Simulation summary

cobalt oxide Co2O3 (space group R-3c); r2SCAN+U; computed Eg (direct): 2.43 eV
spinel ZnCr2S4; hybrid DFT (HSE06); computed Eg (direct): 1.81 eV
Mn3In2Ga2Al2Te12 (space group Pmm2); hybrid DFT (HSE06); computed Eg (direct): 1.16 eV
clinopyroxene CaNiGe2O6; hybrid DFT (HSE06); computed Eg (direct): 4.32 eV
PdAs2O6 (space group P-31m); hybrid DFT (HSE06); computed Eg (direct): 3.53 eV
manganese molybdenum fluoride MnMoF5 (space group C2/c); r2SCAN+U; computed Eg (direct): 3.83 eV
rock salt-derived Mg2NbN3 (space group C2/m); hybrid DFT (HSE06); computed Eg (direct): 2.17 eV
cadmium scandium sulfide CdSc2S4 (space group Cmcm); hybrid DFT (HSE06); computed Eg (direct): 2.10 eV [measured: CdSc2S4 (spinel, Fd-3m): optical gap 2.3 eV (optical absorption)]
InSbSe (space group Pm); hybrid DFT (HSE06); computed Eg (direct): 1.67 eV; computed band gap including spin-orbit coupling: 1.31 eV
LiSbF6 (space group R-3); hybrid DFT (HSE06); computed Eg (direct): 7.76 eV
NiFeHfO5 (space group Pbca); r2SCAN+U; computed Eg (direct): 0.84 eV
nickel oxide NiO (space group Fm-3m); hybrid DFT (HSE06); computed Eg (direct): 5.02 eV [measured: NiO (R-3m): band gap 4.0 eV (powder, O K-edge x-ray emission and absorption)]
copper mercury tin oxide Cu2Hg2SnO5 (space group C2/c); r2SCAN+rVV10; computed Eg (direct): 0.92 eV
scandium tin oxide Sc2Sn2O5 (space group P21/c); r2SCAN+rVV10; computed Eg (direct): 0.64 eV
aluminum vanadium nitride AlVN2 (space group P63/mmc); hybrid DFT (HSE06); computed Eg (direct): 1.83 eV
copper mercury oxide Cu2HgO3 (space group C2/c); hybrid DFT (HSE06); computed Eg (direct): 2.59 eV